Sc2BiAlO6 [R3], on the lattice of Sc2BiFeO6 by GGA-PBE -> calculated min. direct gap 3.096 eV
rock-salt thallous bromide [#225] by r²SCAN -> calculated min. direct gap 2.509 eV; vs lab value: TlBr (Pm-3m): smallest direct gap 3.05 eV (optical)
K1 O3 Pd2 [#166], biaxial ε_∥ = -1%, (0001) plane by GGA-PBEsol -> calculated min. direct gap 0.500 eV
K3Cl2Br [I4/mmm], +3% uniaxial strain along [110], other dimensions held by HSE06@PBE -> calculated min. direct gap 5.878 eV
O6 Pb1 Sr1 Ti2 [#25] by GGA-PBEsol -> calculated min. direct gap 2.220 eV
Ge5 S1 Se1 Te3 [#8], +2% axial strain in the [010] direction by HSEsol -> calculated min. direct gap 0.915 eV
Ge1 N2 O1 Si1 [#8], uniaxial ε_[001] = +2.4%, ε_⊥ = 0 by GLLB-SC -> calculated min. direct gap 5.611 eV
cubic sodium thiophosphate, +4.5% axial strain in the [111] direction by HSE06@PBE -> calculated min. direct gap 3.260 eV; vs lab value: unstrained Na3PS4 (P-421c): band gap 4.05 eV (powder, UV-vis diffuse reflectance)
Lu1 O8 Ta2 Y1 [#3] by GGA-PBE -> calculated min. direct gap 4.541 eV
MgCd3Zn2Te6 [P3m1] by PBE0@PBE -> calculated min. direct gap 2.439 eV
Al1 N3 Sc2 [#164] by MS2 -> calculated min. direct gap 2.246 eV
Hf1 O8 Si1 Sn2 [#160], keeping the Sn2GeSiO8 lattice by WC -> calculated min. direct gap 3.050 eV
Cd1 Pb1 Te2 [#156] by B3LYP -> calculated min. direct gap 2.310 eV
Cu2 Ga1 O4 Sc1 [#164], under 3 GPa pressure by GW (G₀W₀@PBE) -> calculated min. direct gap 2.957 eV
Al1 Ga1 In4 P6 [#6], +1.5% axial strain in the [100] direction by DFT-LDA -> calculated min. direct gap 0.633 eV
Al2PAs [R3m], -2.4% biaxial strain in the (11-20) plane by GGA-PBEsol -> calculated min. direct gap 1.916 eV
As5 Ga5 In1 P1 [#156] by HSE -> calculated min. direct gap 0.931 eV
Ba1 C1 Cd2 Se1 [#156] by PBE0 -> calculated min. direct gap 1.228 eV
In3 N4 Sc1 [#215] by GW (G₀W₀@PBEsol) -> calculated min. direct gap 1.581 eV
Rb2SnF6 [P-3m1] by HSE06@PBE -> calculated min. direct gap 7.773 eV
Li1 Na1 Se2 [#194] by HSE06@PBE -> calculated min. direct gap 1.359 eV
Hf1 Mg1 N2 [#122] by GLLB-SC -> calculated min. direct gap 4.870 eV
hexagonal cadmium telluride, relaxed from Cmc2_1 by B3LYP -> calculated min. direct gap 1.655 eV; vs lab value: CdTe (P63mc): band gap 1.47 eV (film, UV-Vis absorption)
Mg1 O2 Zn1 [#156] by r2SCAN+rVV10 -> calculated min. direct gap 2.153 eV; vs lab value: Mg1 O2 Zn1 (alloy, P63mc): band gap 4.5 eV (film)
Ba2SrHf3O9 [P4/mmm] by PBE0@PBE -> calculated min. direct gap 6.328 eV
GaBiO3 [R-3c] by HSE06@PBE -> calculated min. direct gap 3.710 eV
Al4SbAs3 [P-43m], +1.5% biaxial strain in the (001) plane by GW (G₀W₀@PBE) -> calculated min. direct gap 1.157 eV
Cd4 Hg1 Se5 [#119] by HSE -> calculated min. direct gap 1.103 eV
ScBN2 [Amm2], on the lattice of AlBN2 by vdW-DF-C09 -> calculated min. direct gap 0.652 eV
B1 strontia by HSE06@PBE -> calculated min. direct gap 5.112 eV; vs lab value: smallest direct gap 5.79 eV (NaCl type, single crystal, 2 K, direct gap at X point)
AgLi3H8N4 [I-4], +1.5% biaxial strain in the (001) plane by revPBE -> calculated min. direct gap 2.290 eV
Cd1 Pb1 Se1 Te1 [#160], under 4.5 GPa pressure by r²SCAN -> calculated min. direct gap 1.233 eV